Computed values

According to optB88-vdW, MoReS2Se2 in R3m has a V/N of 19.5 Å³/atom.

Measurements on unstrained MgO (Fm-3m) find a volume of 9.34 Å³/atom (diffraction). At the PET-OMAD-S (machine-learned potential) level, wurtzite MgO in P63mc (under biaxial strain of +1% in the (10-10) plane) shows a V/N of 12.0 Å³/atom.

At the PET-OMat-S (machine-learned potential) level, In8As5Sb3 in Pmm2 (Pmm2 order with 38% unlike pairs) shows a V/N of 32.2 Å³/atom.

At the LDA level, InGaSe2 in P63mc shows a V/N of 25.7 Å³/atom.

In experiments on Li2RhGa (F-43m), the volume is 13.72 Å³/atom (diffraction). At the PW91 level, Li2RhGa in F-43m shows a V/N of 13.5 Å³/atom.

At the r2SCAN level, K5CuSe3 in P-62m shows a V/N of 35.5 Å³/atom.

At the PBE level, WReO6 in P4/mmm (at 9 GPa) shows a V/N of 13.4 Å³/atom.

As measured, unstrained Ga2O3 (C2/m) has a volume of 10.44 Å³/atom (273 K, diffraction). At the PBEsol level, alpha-Ga2O3 (under biaxial strain of -1.5% in the (0001) plane) shows a V/N of 9.6 Å³/atom.

At the PET-OMat-S (machine-learned potential) level, Co3PtGeSi3 in R3 (under biaxial strain of +0.75% in the (11-20) plane) shows a V/N of 12.3 Å³/atom.

According to PBE, ZnSnO3 in C2/m has a V/N of 12.8 Å³/atom.

Experimentally, Na2ZnSiO4 (Pc) has a volume of 12.51 Å³/atom (diffraction). At the PBE level, Na2ZnSiO4 in Pc shows a V/N of 13.0 Å³/atom.

Experimentally, Na2O (Fm-3m) at ambient pressure has a volume of 14.25 Å³/atom (diffraction). According to PBEsol, Na2O in Pn-3m (at 2 GPa) has a V/N of 19.7 Å³/atom.

In the lab, GeS (Pnma) shows a volume of 20.54 Å³/atom (diffraction). According to vdW-DF-C09, rock-salt GeS in Fm-3m has a V/N of 19.7 Å³/atom.

According to PBE, Cr2CoTl in Fm-3m has a V/N of 15.9 Å³/atom.

According to PBE, zinc-blende SiGe in F-43m (-1% biaxial strain in the (001) plane) has a V/N of 21.7 Å³/atom.

In experiments on unstrained K3NaCr2O8 (P-3m1), the volume is 15.97 Å³/atom (diffraction). At the PBE level, glaserite-type K3NaCr2O8 (under uniaxial strain of -3% in the [0001] direction) shows a V/N of 16.4 Å³/atom.

At the PBE level, Sr3Ni2As4 in C2/c shows a V/N of 25.4 Å³/atom.

According to MACE-MPA-0+D3(BJ) (machine-learned potential), MgZnO2 in P1 (Cm order with 58% unlike pairs) has a V/N of 12.0 Å³/atom.

When BaTiO3 (Amm2) is measured, the volume is 12.87 Å³/atom (diffraction). At the RPBE level, orthorhombic perovskite BaTiO3 shows a V/N of 14.0 Å³/atom.

According to r2SCAN, MnFeTi2O6 in R3 (at 3 GPa) has a V/N of 10.3 Å³/atom.

According to CHGNet 0.3.0 (machine-learned potential), CuPdNiGa in F-43m (at 2.5 GPa) has a V/N of 12.8 Å³/atom.

At the vdW-DF-C09 level, In3Al3N4P2 in Cm shows a V/N of 15.8 Å³/atom.

Measurements on SrBi2Ta2O9 (I4/mmm) at ambient pressure find a volume of 13.85 Å³/atom (diffraction). According to PBEsol, SrBi2Ta2O9 in I4/mmm (at 4 GPa) has a V/N of 12.9 Å³/atom.

At the PET-OMAD-S (machine-learned potential) level, CdZnO2 in P3m1 (under biaxial strain of -0.75% in the (0001) plane) shows a V/N of 13.7 Å³/atom.

At the PBE level, Hf2VC3 in C2/m (under uniaxial strain of +2% in the [010] direction) shows a V/N of 11.5 Å³/atom.

According to PBEsol, Cd4HgSe2Te3 in Imm2 (under biaxial strain of -0.5% in the (100) plane) has a V/N of 31.6 Å³/atom.

At the PET-OMat-S (machine-learned potential) level, NbTi3Si4 in Pmmm shows a V/N of 15.1 Å³/atom.

According to SevenNet-l3i5 (machine-learned potential), Ta2NbPSe10 in Pmm2 has a V/N of 26.5 Å³/atom.

According to r2SCAN, Al3Te4 in Fd-3m has a V/N of 28.1 Å³/atom.

In the lab, La2MoO6 (I-42m) shows a volume of 14.85 Å³/atom (diffraction). At the PBEsol level, La2MoO6 in I-42m shows a V/N of 16.2 Å³/atom.

At the LDA level, Pb2ZrTiO6 in P4/mmm shows a V/N of 12.9 Å³/atom.

According to r2SCAN, Cd3S2Se in Cm has a V/N of 26.6 Å³/atom.